1. GdTlS2 in R-3m: MS-B86bl magnetization M 1.75 Bohr magnetons per atom
2. BeSe2 in Pa-3, at 2 GPa: GFN1-xTB (tight binding) cell volume per atom 16.3 Å^3/atom
3. MgB2Se4 in I4/m, on the lattice of MgB2S4: SevenNet-l3i5 (machine-learned potential) Hill shear modulus 22.96 GPa, E_VRH 62.15 GPa, c11 79.26 GPa, c12 56.28 GPa, c13 59.64 GPa, c33 156.9 GPa
4. HfZr2CrC4 in P-1, P-1 order: HSE06 magnetization M 0.26 Bohr magnetons per atom
5. NaAlTe2 in I-42d: PET-OMat-S (machine-learned potential) (remark: doubtful: it relaxed to a cell whose proportions differ from the given one's by over 8%) c44 12.50 GPa, VRH Poisson's ratio 0.343, speed of sound (longitudinal, polycrystalline) 2.980 km s⁻¹, shear sound speed (polycrystalline) 1.458 km s⁻¹, Θ_D (elastic) 149.1 K
6. Ca4Cu8SiGeAs6 in I-42m: r2SCAN electronic density of states near the Fermi level (within about 0.4 eV) 0.268 states/eV per atom
7. ordered Cd0.2Hg0.8S in I-4: PET-OMAD-S (machine-learned potential) softest optical mode frequency at q = 0 (negative if unstable) 24.88 cm⁻¹
8. Pb2HgS2Te in I-4m2: PET-OMat-S (machine-learned potential) (remark: without LO-TO splitting) ω_max(Γ) 212 cm⁻¹
9. TiOsFeAl in F-43m, +2.4% biaxial strain in the (001) plane: PBEsol orbital magnetic moment μ_L of the most magnetic species 0.078 μ_B, energy difference ΔE with respect to the unstrained lattice 15.30 meV/atom, avg. in-plane stress (+ = tension) 7.979 GPa
10. FeCr2SnO6 in R3: PBEsol+DMFT maximum long-time d-shell magnetic moment in the paramagnetic phase 3.835 μ_B, largest instantaneous d-shell moment m_inst 3.858 μ_B
11. BaLa2MgS5 in I4/mcm, +2% uniaxial strain along [110], other dimensions held: PET-OMAD-S (machine-learned potential) energy difference ΔE with respect to the unstrained lattice 2.108 meV/atom, axial stress under uniaxial loading (tensile positive) 1.432 GPa
12. Cd2CoPtN in P4/mmm: HSEsol (remark: without LO-TO splitting) ω_max(Γ) 957 cm⁻¹
13. Ru2Co5Ni in I4/mmm: BEEF-vdW electronic density of states near the Fermi level (within about 0.2 eV) 1.418 states/eV per atom, spin polarization near the Fermi level -24.16 %, largest atomic spin magnetic moment 1.647 μ_B
14. ZrTiSn2Se2 in P4mm, at 3 GPa: PBEsol cell volume per atom 20.0 Å^3/atom
15. Cu2InSn in Pmmn, started as P21/m: LDA (remark: doubtful: it includes the strain energy of another functional's geometry) structural energy difference relative to the Pmmn form -0.010 meV/atom
16. Ti6PtIn in Pm-3, at 3 GPa: SCAN+rVV10 electronic density of states near the Fermi level (within about 0.2 eV) 1.032 states/eV per atom
17. Y4Au3Zn in P4/mmm: PBEsol cell volume per atom 22.2 Å^3/atom
18. Ga2Al2NP3 in P3m1: PBEsol c44 42.59 GPa, VRH Poisson's ratio 0.286, empirical Vickers hardness estimate 7.376 GPa, speed of sound (longitudinal, polycrystalline) 6.799 km s⁻¹, shear sound speed (polycrystalline) 3.721 km s⁻¹, Θ_D (elastic) 474.3 K
19. CH7N7O4 in Pc: PET-OMat-S+D3(BJ) (machine-learned potential) cell volume per atom 9.2 Å^3/atom; vs experiment: volume 9.59 Å³/atom (293 K, diffraction)
20. Cd2Mg6S5Te3 in P3m1, -1% biaxial strain in the (0001) plane: r2SCAN+rVV10 conduction-band effective mass 0.28 m₀
21. Sr2HfSnS6 in P4mm: LDA (remark: doubtful: it includes the strain energy of another functional's geometry) ΔH_f -1.50 eV atom⁻¹
22. RbUO3 in Pm-3m: PBEsol+SOC largest atomic spin magnetic moment 0.812 μ_B, largest absolute orbital contribution to an atom's magnetic moment 0.927 μ_B; vs experiment: ordered moment 0.2 μB (for U, low-temperature neutron powder diffraction)
23. Fe3Al2Sn in P-3m1: PBEsol+SOC electronic density of states near the Fermi level (within about 0.2 eV) 1.010 states/eV per atom, largest atomic spin magnetic moment 0.443 μ_B, largest absolute orbital contribution to an atom's magnetic moment 0.027 μ_B
24. Ti2Si2O7 in C2/m, +0.75% uniaxial strain along [010]: MACE-MPA-0 (machine-learned potential) energy difference ΔE with respect to the unstrained lattice 0.197 meV/atom, axial stress under uniaxial loading (tensile positive) 0.784 GPa
25. BaCdAsF in P4/nmm, +0.75% uniaxial strain along [001]: PBEsol orientationally averaged effective hole mass (harmonic average) 0.344 m₀, energy difference ΔE with respect to the unstrained lattice 0.164 meV/atom, axial stress under uniaxial loading (tensile positive) 0.329 GPa
26. Cd5HgS4Se2 in P3m1: PBEsol (remark: doubtful: the gap is so narrow that the bands may be inverted) conduction-band effective mass 0.05 m₀
27. Pt3ZrTeSe7 in P3m1, at 1 GPa: GFN1-xTB (tight binding) (remark: doubtful: it relaxed to a cell whose proportions differ from the given one's by over 8%) cell volume per atom 19.9 Å^3/atom
28. SrCu2S2 in P-3m1: r2SCAN density ρ 4.992 g/cm³, average nearest-neighbor distance 2.498 Å, cell length a 3.979 Å, c lattice constant 6.766 Å, avg. NN distance at the Cu site (4 neighbors) 2.394 Å
29. ScSbS in P4/nmm, +4.5% uniaxial strain along [001], other dimensions held: HSE06 electronic density of states near the Fermi level (within about 0.2 eV) 0.077 states/eV per atom
30. CaZnGe in P6_3/mmc: PBEsol bulk modulus K 55 GPa
31. Sb2Se2Te in R-3m, -1% uniaxial strain along [0001]: rVV10 cell volume per atom 29.9 Å^3/atom; vs experiment: unstrained Sb2Se2Te (R3m): volume 28.79 Å³/atom (diffraction)
32. Ca2ZnO3 in P-3m1: vdW-DF-C09 Hill shear modulus 50.32 GPa, E_VRH 133.7 GPa, c11 202.5 GPa, c12 108.3 GPa, c13 78.09 GPa